{"formula": "Zr4GeSi", "sg": "I422", "case": "-4.5% biaxial strain in the (100) plane", "xc": "r²SCAN", "lattice parameter c [angstrom]": 5.113, "ρ [g/cm³]": 6.957, "average nearest-neighbor distance [angstrom]": 2.700, "minimum distance from Si to its nearest neighbors [angstrom]": 2.556, "largest Si–ligand distance in the first coordination shell [angstrom]": 2.831, "lattice strain perpendicular to the (100) planes [%]": 2.994}
{"formula": "AgZnVO4", "sg": "I-4", "case": "+1.6% biaxial strain in the (100) plane", "xc": "HSE", "lattice parameter c [angstrom]": 8.315, "ρ [g/cm³]": 4.310, "average nearest-neighbor distance [angstrom]": 1.840, "minimum distance from Ag to its nearest neighbors [angstrom]": 2.405, "largest Ag–ligand distance in the first coordination shell [angstrom]": 2.415, "lattice strain perpendicular to the (100) planes [%]": -1.880}
{"formula": "rhombohedral barium bismuthate", "sg": "R-3", "case": "(11-20) plane strained biaxially by +0.75%", "xc": "r²SCAN", "lattice parameter c [angstrom]": 15.08, "ρ [g/cm³]": 7.875, "average nearest-neighbor distance [angstrom]": 2.262, "lab value": "unstrained BaBiO3 (R-3): a = 6.173, c = 15.015 Å (diffraction); unstrained BaBiO3 (orthorhombic): density = 7.88 g/cm³"}
{"formula": "TiInNaF6", "sg": "P312", "xc": "r²SCAN", "remark": "doubtful: two programs disagree under PBEsol", "lattice parameter c [angstrom]": 5.531}
{"formula": "tetragonal molybdenum digermanide", "case": "-2.4% strain applied along the [100] axis", "xc": "r²SCAN", "lattice parameter c [angstrom]": 8.227, "ρ [g/cm³]": 8.995, "average nearest-neighbor distance [angstrom]": 2.666, "minimum distance from Ge to its nearest neighbors [angstrom]": 2.659, "largest Ge–ligand distance in the first coordination shell [angstrom]": 2.784, "avg. transverse strain εT [%]": 0.554, "lab value": "unstrained MoGe2 (β, I4/mmm): a = 3.313, c = 8.195 Å (X-ray diffraction); unstrained MoGe2 (β, MoSi2 type, I4/mmm): density = 8.91 g/cm³ (X-ray)"}
{"formula": "Bi2ZrCa", "sg": "R-3m", "case": "+2.4% strain applied along the [1-100] axis", "xc": "r²SCAN", "lattice parameter c [angstrom]": 22.20, "ρ [g/cm³]": 7.525, "average nearest-neighbor distance [angstrom]": 3.069, "minimum distance from Bi to its nearest neighbors [angstrom]": 3.022, "largest Bi–ligand distance in the first coordination shell [angstrom]": 3.224, "avg. transverse strain εT [%]": -0.726}
{"formula": "CaCs2Cl2I2", "sg": "I4/mmm", "case": "+3% strain applied along the [100] axis", "xc": "r²SCAN", "lattice parameter c [angstrom]": 19.08, "ρ [g/cm³]": 3.573, "average nearest-neighbor distance [angstrom]": 3.131, "minimum distance from Cs to its nearest neighbors [angstrom]": 3.703, "largest Cs–ligand distance in the first coordination shell [angstrom]": 3.968, "avg. transverse strain εT [%]": -0.629}
{"formula": "Cs3F2Br", "sg": "P-3m1", "case": "(10-10) plane strained biaxially by -4.5%", "xc": "r²SCAN", "lattice parameter c [angstrom]": 10.80, "ρ [g/cm³]": 4.520, "average nearest-neighbor distance [angstrom]": 3.058, "minimum distance from Cs to its nearest neighbors [angstrom]": 2.971, "largest Cs–ligand distance in the first coordination shell [angstrom]": 3.130, "lattice strain perpendicular to the (10-10) planes [%]": 5.403}